Simulation summary

With PET-OMat-S (machine-learned potential), we obtain for Pb6C5Ge [P3m1] (pressure: 4.5 GPa) a mean atomic volume of 20.0 Å3/atom.

With PBEsol, we obtain for FeNi [Pm-3m] a mean atomic volume of 11.1 Å3/atom. When FeNi (P4/mmm) is measured, the volume is 11.49 Å³/atom (diffraction).

With revPBE, we obtain for YNbO4 [P-4m2] a mean atomic volume of 12.1 Å3/atom. When YNbO4 (C2/c) is measured, the volume is 12.22 Å³/atom (diffraction).

Calculations on ordered Hg0.6Zn0.4Se0.4Te0.6 [R3m] (+2.4% strain applied along the [11-20] axis) with PET-OMAD-S (machine-learned potential) yield a mean atomic volume of 29.8 Å3/atom.

With PET-OMAD-S (machine-learned potential), we obtain for LuCuSn [P63mc] ((10-10) biaxial strain, ε = +1.6%) a mean atomic volume of 20.5 Å3/atom.

Calculations on ZrGeSi2O8 [P3] (pressure: 4 GPa) with r2SCAN yield a mean atomic volume of 16.7 Å3/atom.

With PET-OMat-S+D3(BJ) (machine-learned potential), we obtain for Li2NbAsO6 [R3] (-1.5% uniaxial strain along [0001]) a mean atomic volume of 10.2 Å3/atom.

With PBEsol, we obtain for Sc4Al3N7 [R-3m] (R-3m order with 43% unlike pairs) a mean atomic volume of 10.0 Å3/atom.

Calculations on TaSi3C2Ge2 [P3m1] with rev-vdW-DF2 yield a mean atomic volume of 14.9 Å3/atom.

With PBE, we obtain for rhombohedral BaTiO3 a mean atomic volume of 13.5 Å3/atom. As measured, BaTiO3 (R3m) has a volume of 12.84 Å³/atom (diffraction).

Calculations on Ni5Cu3Sn4 [P3m1] with PBEsol yield a mean atomic volume of 13.9 Å3/atom.

Calculations on AuInO2 [R-3m] (-3% strain applied along the [11-20] axis) with PBEsol yield a mean atomic volume of 14.5 Å3/atom.

With PW91, we obtain for CsCl-type TiFe (pressure: 2 GPa) a mean atomic volume of 12.7 Å3/atom. When TiFe (Pm-3m) at ambient pressure is measured, the volume is 13.18 Å³/atom (diffraction).

Calculations on Pb2NbSnO6 [P4/mmm] with PET-OMAD-S (machine-learned potential) yield a mean atomic volume of 13.5 Å3/atom.

With PBE, we obtain for ScGe2NbO6 [Amm2] ((001) biaxial strain, ε = -1%) a mean atomic volume of 13.9 Å3/atom.

Calculations on NiSi [Pmmn] with PBEsol yield a mean atomic volume of 11.3 Å3/atom. Measurements on NiSi (Pnma) find a volume of 12.10 Å³/atom (diffraction).

With GFN1-xTB (tight binding), we obtain for ordered In0.4Al0.6P0.6As0.4 [R3m] ((0001) biaxial strain, ε = +1.6%) a mean atomic volume of 23.8 Å3/atom.

With PET-OMat-S (machine-learned potential), we obtain for GeGaSbTe4 [I-4m2] a mean atomic volume of 30.9 Å3/atom.

With Stillinger-Weber (force field), we obtain for ordered ZnS0.5Te0.5 [P63mc] (P3m1-type order, 50% pairs of dissimilar atoms) a mean atomic volume of 24.3 Å3/atom.

Calculations on Ba2LaNbO6 [C2/m] (-2.4% biaxial strain in the (001) plane) with PET-OMAD-S (machine-learned potential) yield a mean atomic volume of 15.7 Å3/atom. In the lab, unstrained Ba2LaNbO6 (C2/m) shows a volume of 15.61 Å³/atom (300 K, diffraction).

Calculations on W5Ge3 [P63/mcm] with PET-OMat-S (machine-learned potential) yield a mean atomic volume of 15.6 Å3/atom.

Calculations on ordered Ga0.5Al0.5Sb [P3m1] with PET-OMAD-S (machine-learned potential) yield a mean atomic volume of 28.8 Å3/atom.

Calculations on 6H-ZnS with PBE yield a mean atomic volume of 20.2 Å3/atom. When ZnS (10-layer polytype, P63mc) is measured, the volume is 19.76 Å³/atom (diffraction).

Calculations on MgZnSi2N4 [P21] (-1.5% uniaxial strain along [001]) with PBE yield a mean atomic volume of 10.6 Å3/atom.

Calculations on CrTiCN [R3m] ((0001) biaxial strain, ε = +2%) with PET-OMat-S (machine-learned potential) (remark: not the ground state) yield a mean atomic volume of 9.6 Å3/atom.

Calculations on VO2 [I4/mmm] ((100) biaxial strain, ε = -0.5%) with r2SCAN yield a mean atomic volume of 23.4 Å3/atom. As measured, unstrained VO2 (P21/c) has a volume of 9.79 Å³/atom (diffraction).

Calculations on ordered In0.25Ga0.25Al0.5N [I-4] with PBE yield a mean atomic volume of 12.1 Å3/atom.

With PBE, we obtain for GaAl7 [P4/mmm] a mean atomic volume of 16.6 Å3/atom.

With SevenNet-l3i5 (machine-learned potential), we obtain for ScAu2 [I4/mmm] a mean atomic volume of 18.8 Å3/atom.

Calculations on Ti3MoSi4 [Pmmm] (-0.75% biaxial strain in the (010) plane) with PET-OMat-S (machine-learned potential) yield a mean atomic volume of 14.5 Å3/atom.

With PET-OMat-S (machine-learned potential), we obtain for Mn2NiSn [Ama2] a mean atomic volume of 14.1 Å3/atom.

With MACE-MPA-0 (machine-learned potential), we obtain for Ti4GaAl3 [Pmmm] (+1.5% biaxial strain in the (010) plane) a mean atomic volume of 16.3 Å3/atom.